First-principles data

Calculations on Ru3CoGeSi3 (Pm) with PET-OMat-S (machine-learned potential) yield a compression modulus of 196 GPa.

With MACE-MPA-0 (machine-learned potential), we obtain for tetragonal barium plumbate a mean atomic volume of 16.4 Å3/atom. In the lab, BaPbO3 (C2/m) shows a volume of 15.47 Å³/atom (diffraction).

Calculations on CSi7 (P3m1) with GGA-PBEsol yield a crystallographic density Dx of 2.484 g/cm^3, a mean nearest-neighbor separation of 2.177 Å, a unit-cell edge length a of 3.632 Å, a lattice parameter c of 12.21 Å and an average of the 4 shortest interatomic distances from the C site of 2.102 Å.

With PBEsol+U, we obtain for ZnCdSrAs2 (P3m1) a lowest zone-centre optic mode frequency (negative when imaginary) of 59.39 cm^-1.

With PET-OMat-S (machine-learned potential), we obtain for ordered Cd1.5Zn1.5P2 (P-43m) a ΔEf of 0.07 eV per atom.

Calculations on a two-dimensional structure of As2STe2 with GGA-PBE (remark: doubtful) yield an ionization potential (IP) of 5.91 eV.

With mBJ, we obtain for Zn2CdS2Se (P3m1) (-1.2% biaxial strain in the (0001) plane) a calculated Eg^dir of 2.067 eV.

With GGA-PBE, we obtain for copper aluminum telluride (I-42d) a calculated Eg^dir of 1.153 eV. In experiments on it, the band gap is 2.06 eV (chalcopyrite, 300 K).

With GGA-PBEsol, we obtain for ordered Ti0.5Hf0.5Se2 (Imma) a mean atomic volume of 22.9 Å3/atom.

With PET-OMat-S+D3(BJ) (machine-learned potential), we obtain for rorisite (CaFCl) (P4/nmm) a mean atomic volume of 17.0 Å3/atom. In the lab, it shows a volume of 17.23 Å³/atom (diffraction).

With GGA-PBE, we obtain for ordered SnGe0.5Si1.5N4 (Pm) (remark: doubtful: it includes the strain energy of another functional's geometry) a ΔEf of -0.31 eV per atom.

Calculations on ordered Si0.5Ge0.5 (P6_3/mmc) with GGA-PBE yield a crystallographic density Dx of 4.561 g/cm^3, a mean nearest-neighbor separation of 2.639 Å, a unit-cell edge length a of 3.811 Å, a lattice parameter c of 5.831 Å and a min. NN distance for Si of 2.639 Å.

Calculations on Nb3HfO8 (C2/m) with LDA (VWN) yield a density of states within about 0.4 eV of the Fermi energy of 0.526 states/eV per atom.

With GGA-PBEsol, we obtain for CsH2PO3Te (Cm) a ΔEf of -1.45 eV per atom.

Calculations on ordered MgSn0.5Si0.5As2 (I-4) with PBEsol+D3(BJ) yield a calculated VBM–CBM gap of 0.99 eV.

With DFT-LDA, we obtain for Ge2SbGaTe5 (P3m1) a density of states within about 0.2 eV of the Fermi energy of 0.282 states/eV per atom.